crystal; symmetry; case; method; remark; result; measured
TaNbP2; Pmm2; -3% equibiaxial strain in (001), other strain components zero; PBE; doubtful; N(E) within ~0.2 eV of EF 0.104 states/eV per atom; -
NaCl-type LaTe; -; -; MS2; -; "N(E) within ~0.2 eV of EF 0.670 states/eV per atom; ⟨vF⟩ 6.771 10⁵ m/s"; -
TaN; P63/mmc; -; r2SCAN; -; N(E) within ~0.2 eV of EF 0.145 states/eV per atom; -
CaAgGe; P-62m; ε_biax = +0.5% in the (0001) plane; r2SCAN; -; "N(E) within ~0.2 eV of EF 0.499 states/eV per atom; strain energy per atom 0.367 meV atom⁻¹; average of the two in-plane principal stresses (tension taken as positive) 0.551 GPa"; -
B1 SiC; -; -; LAK; -; N(E) within ~0.2 eV of EF 0.105 states/eV per atom; -
NbS2; P63/mmc; -; GFN1-xTB (tight binding); -; N(E) within ~0.2 eV of EF 1.387 states/eV per atom; -
TaCrC2; P-6m2; at a pressure of 5 GPa; PBE; -; "N(E) within ~0.2 eV of EF 0.658 states/eV per atom; ⟨vF⟩ 3.591 10⁵ m/s"; -
WMo; Pmm2; uniaxial [010] strain of +1.2%; r2SCAN; -; N(E) within ~0.2 eV of EF 0.479 states/eV per atom; -
Sn2PbSi; Pmm2; -; TPSS; doubtful; N(E) within ~0.2 eV of EF 0.091 states/eV per atom; -
GaAlCO; P3m1; at a pressure of 15 GPa; RPBE; doubtful: the average over energy may be far from the value at the Fermi level itself, and can even change the other way; N(E) within ~0.2 eV of EF 0.100 states/eV per atom; -
Au2NiSn; C2/m; at a pressure of 0.5 GPa; PBE; doubtful: it relaxed to a cell whose proportions differ from the given one's by over 8%; "N(E) within ~0.2 eV of EF 0.726 states/eV per atom; ⟨vF⟩ 4.417 10⁵ m/s"; -
Ti2HgO2; P4mm; -; r2SCAN; doubtful: it relaxed to a cell whose proportions differ from the given one's by over 8%; N(E) within ~0.2 eV of EF 0.923 states/eV per atom; -
IrPt2NiSi4; Pm; ε_biax = -4.5% in the (001) plane; PBE; -; N(E) within ~0.2 eV of EF 0.273 states/eV per atom; -
WNi; P4/mmm; -2.4% biaxial strain in the (001) plane; PBE; doubtful: the average over energy may be far from the value at the Fermi level itself, and can even change the other way; N(E) within ~0.2 eV of EF 1.021 states/eV per atom; -
VCoAg; Imm2; ε_biax = +1.5% in the (001) plane; PBE; doubtful; "N(E) within ~0.2 eV of EF 0.940 states/eV per atom; ⟨vF⟩ 1.878 10⁵ m/s; strain energy per atom 3.805 meV atom⁻¹; average of the two in-plane principal stresses (tension taken as positive) 3.214 GPa"; -
NiBi2; C2/m; ε_biax = -0.8% in the (001) plane; PBE; -; "N(E) within ~0.2 eV of EF 0.477 states/eV per atom; strain energy per atom 0.822 meV atom⁻¹; average of the two in-plane principal stresses (tension taken as positive) -0.639 GPa"; -
In3GaP4; I-43m; -; LDA; -; N(E) within ~0.2 eV of EF 0.375 states/eV per atom; -
NiPt; P3m1; -1.6% biaxial strain in the (11-20) plane; PBE; -; "N(E) within ~0.2 eV of EF 1.514 states/eV per atom; spin polarization near the Fermi level -59.90 %; largest single-site spin moment (m_max) 0.800 μB; strain energy per atom 7.965 meV atom⁻¹; average of the two in-plane principal stresses (tension taken as positive) -5.801 GPa"; unstrained Ni0.5Pt0.5 (alloy, Fm-3m): ordered moment 0.28 μB (for Ni, magnetic diffuse neutron scattering)
La2ScTi; Pmm2; -; PBE+rVV10L; -; "N(E) within ~0.2 eV of EF 1.518 states/eV per atom; ⟨vF⟩ 1.698 10⁵ m/s"; -
Ta2SiS2; R-3m; -1% biaxial strain in the (0001) plane; PBE; -; N(E) within ~0.2 eV of EF 0.368 states/eV per atom; -
CrMoN2; P-3m1; +2.25% uniaxial strain along [1-100]; PBE; -; "N(E) within ~0.2 eV of EF 0.670 states/eV per atom; ⟨vF⟩ 4.356 10⁵ m/s"; -
WMo3N4; P-6m2; +2.4% shear strain between [11-20] and [1-100]; revPBE; -; N(E) within ~0.2 eV of EF 0.361 states/eV per atom; -
NiAs-type NiS; -; initially P63/mmc; PBE; -; "N(E) within ~0.2 eV of EF 0.668 states/eV per atom; ⟨vF⟩ 3.311 10⁵ m/s; ΔE (vs. P-3m1 phase) 0.00 meV atom⁻¹"; -
NiZnSn2; P-3m1; at a pressure of 7.5 GPa; r2SCAN; -; "N(E) within ~0.2 eV of EF 0.339 states/eV per atom; ⟨vF⟩ 9.758 10⁵ m/s"; -
Pt2Au2CdGe; P-6m2; at a pressure of 1.5 GPa; PBE; -; N(E) within ~0.2 eV of EF 0.395 states/eV per atom; -
AgCu3Ni2Sn2; Amm2; -; PBE; -; N(E) within ~0.2 eV of EF 0.462 states/eV per atom; -
Ir2Au2Ga3Al3; Pm; -; rSCAN; -; N(E) within ~0.2 eV of EF 0.192 states/eV per atom; -
GePbCSn; P3m1; -; MS2; -; N(E) within ~0.2 eV of EF 0.299 states/eV per atom; -
TiNb3C2N2; R3m; -; PBEsol; -; N(E) within ~0.2 eV of EF 0.321 states/eV per atom; -
TaNbCo6; P-6m2; ε_biax = -2.4% in the (0001) plane; PBE; -; N(E) within ~0.2 eV of EF 0.924 states/eV per atom; -
Ba2TiTaO6; P4/mmm; ε_biax = -1% in the (001) plane; PBE+rVV10L; -; "N(E) within ~0.2 eV of EF 0.232 states/eV per atom; strain energy per atom 3.341 meV atom⁻¹; average of the two in-plane principal stresses (tension taken as positive) -3.837 GPa"; -
EuMnO2; R-3m; -; PBE; "not the ground state; doubtful"; "N(E) within ~0.2 eV of EF 0.903 states/eV per atom; spin polarization near the Fermi level 63.89 %"; -